With DFT-LDA, we obtain for Hf4Mn (Ibam) (remark: doubtful: the smearing may have much effect on the result) a density of states N(E) averaged over approximately E_F ± 0.2 eV of 1.281 states/eV per atom and a maximum atom-resolved spin moment of 0.001 μB. With DFT-LDA, we obtain for TaSiC2 (P-4m2) (with the lattice vectors of TiSiC2) a density of states N(E) averaged over approximately E_F ± 0.2 eV of 0.523 states/eV per atom and an average Fermi velocity of 4.126 10⁵ m/s. Calculations on Pd5Cu (P4/mmm) with EV93 yield a density of states N(E) averaged over approximately E_F ± 0.2 eV of 1.725 states/eV per atom. Calculations on Ag3GaTe4 (I-42m) with WC yield a density of states N(E) averaged over approximately E_F ± 0.2 eV of 0.655 states/eV per atom. With WC, we obtain for Pt3In (I4/mmm) a density of states N(E) averaged over approximately E_F ± 0.2 eV of 0.902 states/eV per atom and an average Fermi velocity of 3.334 10⁵ m/s. With LDA+SOC, we obtain for Hf2NbSe2Te4 (P3m1) (+4.5% biaxial strain in the (0001) plane) a density of states N(E) averaged over approximately E_F ± 0.2 eV of 0.457 states/eV per atom. With r2SCAN meta-GGA, we obtain for In3GaTe3Se (Cm) (-0.75% [010] uniaxial strain) a density of states N(E) averaged over approximately E_F ± 0.2 eV of 0.400 states/eV per atom, a total energy per atom referenced to zero strain of 0.297 meV atom⁻¹ and a σ_uniaxial (tensile > 0) of -0.378 GPa. With HISS, we obtain for Ti4TaCrB4 (P3m1) (on the lattice of Ti4TaCrC4) a density of states N(E) averaged over approximately E_F ± 0.2 eV of 0.220 states/eV per atom, an electron spin polarization in an energy window around E_F of 1.42 % and a maximum atom-resolved spin moment of 2.942 μB. Calculations on KNi2Se2 (I4/mmm) with DFT-LDA yield a density of states N(E) averaged over approximately E_F ± 0.2 eV of 1.075 states/eV per atom. Calculations on Zr2PtNiSi4 (Pm) (+3% biaxial strain in the (100) plane, other dimensions held) with TPSS yield a density of states N(E) averaged over approximately E_F ± 0.2 eV of 0.551 states/eV per atom. Calculations on D019 Fe3Ge (P63/mmc) (-1.2% biaxial strain in the (0001) plane) with MS2 yield a density of states N(E) averaged over approximately E_F ± 0.2 eV of 0.473 states/eV per atom, an electron spin polarization in an energy window around E_F of -17.48 %, a maximum atom-resolved spin moment of 2.225 μB, a total energy per atom referenced to zero strain of 4.213 meV atom⁻¹ and a mean biaxial stress (tension positive) of -5.652 GPa. In experiments on unstrained Fe3Ge (hexagonal kagome, Mn3Sn type, P63/mmc), the ordered moment is 2 μB (for Fe). With DFT (PBEsol), we obtain for BaIn4Sb2 (C2/m) (+1.5% shear strain between [001] and [010]) a density of states N(E) averaged over approximately E_F ± 0.2 eV of 0.306 states/eV per atom, a total energy per atom referenced to zero strain of 0.466 meV atom⁻¹ and a τ of 0.324 GPa.